Calculated properties

r2SCAN predicts that MnGa (space group I4_1/amd) has a logarithmic volume derivative of the magnetic moment of 0.67 and a K of 109 GPa.

r2SCAN gives Ca3Y5 (space group P4/mmm) a logarithmic volume derivative of the magnetic moment of 0.19 and a K of 28.4 GPa.

r2SCAN predicts that Mn(O2)2 (space group P2/m) has a logarithmic volume derivative of the magnetic moment of 1.35 and a K of 70.4 GPa.

r2SCAN+rVV10 gives Y6MnSb2 (space group P-62m) a logarithmic volume derivative of the magnetic moment of 0.60 and a K of 59.1 GPa.

r2SCAN gives ScHf2TiP4 (space group P2/m) a logarithmic volume derivative of the magnetic moment of 12.6 and a K of 122 GPa.

r2SCAN predicts that YNi4Ag (space group F-43m) has a logarithmic volume derivative of the magnetic moment of 1.50 and a K of 149 GPa.

r2SCAN gives honeycomb sodium iridate a logarithmic volume derivative of the magnetic moment of 0.08 and a K of 105 GPa. Measurements on it find a bulk modulus of 100.6 GPa (single crystal, Murnaghan refit).

r2SCAN predicts that FePd4Pt4 (space group I4/mmm) has a logarithmic volume derivative of the magnetic moment of 0.57 and a K of 218 GPa.

r2SCAN gives TiFe2Ni (space group P4/mmm) a logarithmic volume derivative of the magnetic moment of 0.93 and a K of 171 GPa.

r2SCAN gives V4CoRh4 (space group I4/mmm) a logarithmic volume derivative of the magnetic moment of 6.93 and a K of 219 GPa.

r2SCAN gives Co2SbTe3 (space group Pm) a logarithmic volume derivative of the magnetic moment of 2.39 and a K of 86.6 GPa.

r2SCAN gives CuTi2Se4 (space group Fd-3m) a logarithmic volume derivative of the magnetic moment of 1.21 and a K of 82.5 GPa.